Calculated properties

tetragonal Mn3FePt4 in No. 123 by rVV10 (remark: not the ground state) -> average volume per atom 15.1 Å3/atom
trigonal SrRhPdO6 in No. 149 by PET-OMat-S (machine-learned potential) -> C44 33.90 GPa, Hill-averaged Poisson ratio 0.329, polycrystalline longitudinal elastic wave velocity vl 5.183 km/s, transverse elastic wave velocity in the polycrystal 2.615 km/s, θD^el 360.5 K
Mg3YTe4 in Cmmm, +2% biaxial strain in the (001) plane by PBEsol -> average volume per atom 27.5 Å3/atom
orthorhombic WTiMo2Te8 in No. 44, +2.4% [010] uniaxial strain by optPBE-vdW -> calculated bandgap 0.00 eV
NiO2 in I41/amd by LDA -> D(E) averaged from about 0.2 eV below to about 0.2 eV above EF 0.756 states/eV per atom
MnAg3 in Pm-3m by SevenNet-l3i5 (machine-learned potential) (remark: not the ground state) -> ΔHf 0.16 eV per atom
cubic NbAu2Zn in No. 225 by vdW-DF2 -> calculated bandgap 0.00 eV
monoclinic MnNi2 in No. 12 by r2SCAN -> D(E) averaged from about 0.2 eV below to about 0.2 eV above EF 0.583 states/eV per atom, spin polarization ratio near the Fermi energy -49.44 %, largest local magnetic moment (spin contribution) 3.558 Bohr magnetons
tetragonal Ti3Cu4 in No. 139, +0.75% [110] uniaxial strain by PET-OMat-S (machine-learned potential) -> average volume per atom 14.0 Å3/atom [experimental value: unstrained Ti3Cu4 (I4/mmm): volume = 13.86 Å³/atom (diffraction)]
tetragonal BaCu2SnGe in No. 107 by r2SCAN -> average volume per atom 21.9 Å3/atom
trigonal In2TiF6 in No. 164 by PET-MAD-S 1.6 (machine-learned potential) -> average volume per atom 16.0 Å3/atom
orthorhombic Ru2Pt4CoCu in No. 21 by MACE-MPA-0 (machine-learned potential) -> B0 252 GPa
tetragonal Nb4Cr2IrRh in No. 123 by PBEsol -> ΔHf -0.20 eV per atom
hexagonal SrCu in No. 194 by WC -> D(E) averaged from about 0.2 eV below to about 0.2 eV above EF 0.522 states/eV per atom
orthorhombic Cu3AgTiTe4 in No. 23, under biaxial strain of -2.4% in the (001) plane, other dimensions fixed by HSE06 -> calculated bandgap 1.45 eV
chalcopyrite ZnSiAs2 in No. 122, +2.4% [001] uniaxial strain by HSE06 -> average volume per atom 21.8 Å3/atom
orthorhombic CaSc2O4 in No. 62, under uniaxial strain of +4.5% in the [010] direction, other dimensions fixed by PET-OMAD-S (machine-learned potential) -> strain energy 22.29 meV atom⁻¹, σ (uniaxial, tension positive) 13.14 GPa
tetragonal Y4Au3Sb in No. 139, cell parameters taken from Ca4Au3Sb by HSE12s -> calculated bandgap 0.00 eV
orthorhombic Y3Cu3AlIn2 in No. 38, Amm2-ordered, unlike-pair fraction 33% by PBEsol -> ΔHf -0.47 eV per atom
tetragonal PtS in No. 84, +2.25% shear deformation between [100] and [001] by r2SCAN -> electron effective mass m* 0.72 m₀
monoclinic Pb2SnBeTe4 in No. 12 by r2SCAN (remark: doubtful: it includes the strain energy of another functional's geometry) -> ΔHf -0.21 eV per atom
Sr2Ni2As2N in C2/m, +2% uniaxial strain along [001], other dimensions held by HSE06 -> calculated bandgap 0.00 eV
monoclinic W2Co2NiRh in No. 5, biaxial ε∥ = +1.6%, (001) plane by PBEsol -> average volume per atom 12.8 Å3/atom
cubic NbC in No. 216 by HSE06 -> ΔHf -0.08 eV per atom [experimental value: NbC (Fm-3m): formation enthalpy = -141 kJ/mol]
La2NiCuSi4 in Amm2 by r2SCAN -> ΔHf -0.75 eV per atom
trigonal Fe3Co2 in No. 164, biaxial ε∥ = -1.5%, (0001) plane by PET-OMat-S (machine-learned potential) -> strain energy 5.257 meV atom⁻¹, ⟨σ∥⟩ (tension positive) -4.391 GPa
cubic RhPdIn2 in No. 225 by HSE06 -> B0 150 GPa
triclinic GaSH in No. 1 by rev-vdW-DF2 -> calculated bandgap 2.36 eV
rhombohedral Zr2AuGa3 in No. 166 by r2SCAN -> a-axis length 5.296 Å, cell parameter along the c axis 12.91 Å, theoretical density 9.349 g/cc, nearest-neighbor distance averaged over all atoms 2.791 Å, shortest Zr–neighbor distance in the first coordination shell 3.093 Å, maximum first-shell Zr–neighbour separation r_max 3.252 Å
trigonal VMo5N3 in No. 156 by PBEsol -> D(E) averaged from about 0.2 eV below to about 0.2 eV above EF 0.611 states/eV per atom, shear modulus (VRH average) 97.79 GPa, polycrystalline Young's modulus (Hill) 265.9 GPa, C11 431.6 GPa, C12 256.8 GPa, C13 244.8 GPa
tetragonal LuTaO4 in No. 88 by PET-OMat-S (machine-learned potential) -> average volume per atom 12.0 Å3/atom [experimental value: LuTaO4 (P2/c): volume = 11.92 Å³/atom (diffraction)]
tetragonal CdZrN2 in No. 141 by WC -> average volume per atom 12.8 Å3/atom